Computed values

Crystal; Space group; System; Theory; Remark; Computed VBM–CBM gap [eV]; lab value
Ga3AlO6; R3; -; HSE06 hybrid DFT; -; 4.78; Al0.5Ga1.5O3 (alloy, monoclinic beta, C2/m): band gap 5.15 eV (film, XPS energy loss onset)
(11-20)-oriented InAlNSb surface; R3m, #160; slab thickness = 7.9 Å; GGA-PBE; doubtful: the gap is so narrow that the bands may be crossed or inverted; 0.07; -
(110)-oriented Heusler ScCu2In surface; -; slab thickness = 11.2 Å; GGA-PBEsol; -; 0.00; -
rock-salt InN; Fm-3m; (001) surface, 9.3 Å film; r2SCAN+D4; -; 0.00; bulk InN (phase not stated): band gap 0.7 eV (typical value)